DFT results

MnBO3 (C2/c), ion: Li, by: interstitial, directions: 1 | HSE06 (on a learned potential's structures, which DFT didn't relax again where its forces were small, with any size correction from that potential's own relaxations, and in HSE06's lattice) | lithium interstitial migration energy along the most favorable pathway (HSE06): 0.82 eV
Hf4SnN3 (hafnium tin nitride) (P6_3/mmc, hexagonal), (10-11) surface | r2SCAN | surface energy per unit area: 1.8 J m-2
perovskite MnVO3(100) | r2SCAN+U (remark: with the H2O and NH3 split) | cation-site adsorption energy of H2O relative to that of NH3: -0.36 eV
γ′-Pt3Al | r2SCAN | rigidity modulus: 101 GPa | modulus of elasticity in tension: 266 GPa
La2NI2 (R-3m), (0001) surface | r2SCAN+rVV10 | surface energy per unit area: 0.1 J m-2
Ag16 S24 Si7 Ti1 (P1, triclinic) | r2SCANh | V/N: 22 Å³/atom
PdRh2Se4 (C2/m) | r2SCAN | heat of formation: -0.4 eV/atom
Sr2Fe2O5 (strontium iron oxide) (Fmmm, orthorhombic) | r2SCAN | computed electronic band gap: 1.2 eV; vs measured: Sr2Fe2O5 (Ima2): band gap = 2.0 eV (film, optical transmission edge)
LaIrO3 (lanthanum iridium oxide) (Pnma, orthorhombic), interstitial zinc | r2SCAN (remark: with the framework broken) | E_bind (single Zn interstitial): -2.52 eV
Hf4NiGa (P4/mcc) | r2SCAN | rigidity modulus: 21 GPa | modulus of elasticity in tension: 61 GPa
Mg2 S2 Se1 Zn1(110) (Cmc2_1, orthorhombic), against: ZnSe | r2SCAN+rVV10 | semilocal IP: 6.64 eV | electron affinity χ from a semilocal functional: 3.26 eV
ordered Ba0.2Sr0.8O (C2/m, monoclinic) | HSE06 with spin-orbit coupling where it matters, at 300 K | density of states effective mass for electrons mde with the HSE06 hybrid functional: 0.74 m₀
HoTiTaO6 (holmium titanium tantalum oxide) (P2_1/c, monoclinic) | r2SCAN | incompressibility: 175 GPa
KZn(HPO4)(H2PO4)·H2O (P-1) | r2SCAN+rVV10 | incompressibility: 33 GPa
Li3GdSb2 (P-3m1), (0001) surface | r2SCAN (remark: may be polar) | surface energy per unit area: 0.7 J m-2
Rb16SrHg7F32 (rubidium strontium mercury fluoride) (P4/mmm, tetragonal) | r2SCAN | heat of formation: -2.5 eV/atom
Mn-Fe compound Mn2Fe5 (P-1, triclinic) | r2SCAN | maximum magnetic moment on an individual atom: 3.58 Bohr magnetons | spontaneous magnetization: 1.73 T | absolute DOS spin polarization at EF: 28 % | lowest energy among non-FM spin configurations, referenced to FM: -11 meV per magnetic atom
Bi1 Si1 Te3 (R-3, rhombohedral) | the study of doping limits (r2SCAN+rVV10, against HSE06's band edges) | p-type Fermi level limit above Ev: -0.36 eV
Pr-Ir-Al compound Pr2Ir3Al (P6_3/mmc, hexagonal) | PBEsol (remark: 4f moments left out) | magnetic moment per atom: 0.0 μB/atom
As2 Te1 Y3 (I4/mmm, tetragonal) | r2SCAN | computed electronic band gap: 0.0 eV
RuMo2Se4 (P-1), (001) surface, slab: large | the study of adsorption in HSE06 (starting from r2SCAN+rVV10's structures) | E_ads of CO (HSE06): -1.49 eV
O32 Pb1 Pt7 S8 (P-1, triclinic) | HSE06 | magnetic moment per atom: 0.0 μB/atom
Hg-In-Bi compound Hg2InBi5 (Cm, monoclinic), (110) surface | RPBE | surface energy per unit area: 0.1 J m-2
Ce-Au-Al compound CeAu2Al2 (P4/nmm, tetragonal) | r2SCAN | rigidity modulus: 41 GPa | modulus of elasticity in tension: 108 GPa
MgZr2Cu (P4mm) | r2SCAN | V/N: 20 Å³/atom
Ba7 Na1 Nb4 O24 V4 (Cm, monoclinic) | HSE06 | heat of formation: -2.9 eV/atom
As1 S2 Sc3(010) (Immm, orthorhombic) | r2SCAN | work function φ: 3.0 eV
orthorhombic lithium magnesium nitride | r2SCAN+rVV10 | density ρ: 2.44 g/cc | energy relative to competing phases: -63 meV per atom | cohesive energy: 3.55 eV/atom; vs measured: LiMgN (antifluorite type): density = 2.41 g/cm³
Fe7Ga3 (C2/m) | r2SCAN | magnetic moment per atom: 1.8 μB/atom
RhSb2 (P21/c), (001) surface | r2SCAN | work function φ: 4.6 eV
alpha-cesium orthomolybdate(101) (Pnma, orthorhombic) | r2SCAN | surface energy per unit area: 0.2 J m-2
Ga2SiTe (I-42d) | optB86b-vdW | magnetic moment per atom: 0.0 μB/atom